Formula & Symmetry & Case & Method & Remark & Result & experiment \\
\hline
cubic MnAg₂Sn & Fm3̄m, No. 225 & cell parameters taken from MnRh₂Sn & r²SCAN+rVV10 & - & magnetic moment per atom 1.03 μB/atom & - \\
orthorhombic LiAgH₂ & Pmn2₁, No. 31 & - & GGA-PBEsol & - & aggregate shear-wave velocity V_S 2.176 km/s; θ_D from the mean sound velocity 334.3 K & - \\
B2 MgAu & - & - & PET-MAD-S 1.6 (machine-learned potential) & without LO-TO splitting & highest optical phonon frequency at Γ 197 1/cm & - \\
tetragonal MnFe₄B₂P & I4/mcm, No. 140 & ε_biax = -1.5% in the (100) plane & GGA-PBEsol & - & atomic volume 9.1 Å3/atom & - \\
tetragonal NiAg₂ & I4/mmm, No. 139 & - & GGA-PBEsol & - & (ρλ)_c 11.06 10⁻¹⁶ Ω m² & - \\
W2MoS6 & P3m1 & -3% biaxial strain in the (0001) plane & r²SCAN+D3(BJ) & - & lowest optical phonon frequency at Γ (imaginary shown as negative) 21.36 1/cm & - \\
ZnSiN2 & R3m & -0.8% biaxial strain in the (0001) plane & HSE06@PBE & - & computed minimum direct band gap 2.251 eV & - \\
orthorhombic TaReSi & Ima2, No. 46 & +1.5% biaxial strain in (100), no Poisson relaxation & PET-MAD-S 1.6 (machine-learned potential) & - & energy difference ΔE with respect to the unstrained lattice 9.734 meV atom⁻¹; average in-plane stress (tensile positive) 6.795 GPa & - \\
h-boron nitride & P6₃/mmc, No. 194 & +1.5% uniaxial strain parallel to [11̄00] & rev-vdW-DF2 & - & energy difference ΔE with respect to the unstrained lattice 5.039 meV atom⁻¹; σ_uniaxial (tensile > 0) 12.25 GPa & - \\
cubic Ba₂ZrTiO₆ & Fm3̄m, No. 225 & [110] axis strained by +1.5%, remaining dimensions unchanged & GGA-PBEsol & - & energy difference ΔE with respect to the unstrained lattice 2.838 meV atom⁻¹; σ_uniaxial (tensile > 0) 4.442 GPa & - \\
orthorhombic Nb₆AsP₅ & Imm2, No. 44 & - & GGA-PBEsol & - & atomic volume 15.8 Å3/atom & - \\
tetragonal PbHfO₂S & P4/mmm, No. 123 & under 6 GPa & GGA-PBE & - & volumetric strain -4.742 % & - \\
AlBNP & P-6m2 & -2% biaxial strain in the (0001) plane & HSE06@PBE & - & computed minimum direct band gap 0.722 eV & - \\
orthorhombic Nb₃WO₈ & Cmmm, No. 65 & - & WC & - & N(E) within ~0.4 eV of E_F 0.463 states/eV per atom & - \\
trigonal WSSe & P3̄m1, No. 164 & sheared by +1.5% between the [11̄00] and [112̄0] axes & GW (G₀W₀@PBE) & - & computed band gap 1.12 eV & WSSe (P3m1): optical gap = 1.89 eV (film, 1 layer, 4 K, reflectance contrast and photoluminescence) \\
ZnO (zinc monoxide) & - & - & BLYP & - & computed band gap 0.92 eV & band gap = 3.37 eV (powder, 10 K, photoluminescence) \\
hexagonal Mo₃InTe₃ & P6₃/m, No. 176 & - & GGA-PBE & - & a 9.637 Å; length of lattice vector c 4.604 Å; mass density 7.044 g/cc; mean nearest-neighbor separation 2.869 Å; distance from molybdenum to the closest atom in its first coordination shell 2.653 Å; maximum first-shell Mo–neighbour separation r_max 2.888 Å & a = 9.326, c = 4.59 Å (Tl2Mo6Se6 type, powder, X-ray diffraction) \\
trigonal ordered Cd₀.₂Zn₀.₈S & P3m1, No. 156 & - & SevenNet-l3i5+D3(BJ) (machine-learned potential) & - & atomic volume 20.6 Å3/atom & - \\
rhombohedral ordered In₁.₅Al₀.₅O₃ & R3, No. 146 & ε_biax = -1.6% in the (0001) plane & HSE06@PBE & - & computed minimum direct band gap 3.274 eV & - \\
tetragonal TiCo₂Ni & P4/mmm, No. 123 & - & MACE-MPA-0 (machine-learned potential) & - & elastic stiffness c44 154.4 GPa; Poisson's ratio (Hill) 0.273; speed of sound (longitudinal, polycrystalline) 6.812 km/s; aggregate shear-wave velocity V_S 3.806 km/s; θ_D from the mean sound velocity 554.7 K & - \\
monoclinic ordered CdTe₀.₅Se₀.₅ & Cm, No. 8 & -3% uniaxial strain parallel to [010] & vdW-DF-cx & - & effective mass of electrons 0.06 m₀ & - \\
h-BN-type magnesium monoxide & - & ε_biax = -1.6% in the (112̄0) plane & PET-OMat-S (machine-learned potential) & - & energy difference ΔE with respect to the unstrained lattice 3.300 meV atom⁻¹; average in-plane stress (tensile positive) -2.900 GPa & - \\
trigonal InAl₂P₃ & P3m1, No. 156 & +2% uniaxial strain parallel to [11̄00] & LDA & - & atomic volume 22.0 Å3/atom & - \\
berlinite-type gallium(III) phosphate & - & under 4 GPa & HSEsol & - & computed band gap 6.91 eV & GaPO4 (P3121) at ambient pressure: band gap = 7.1 eV \\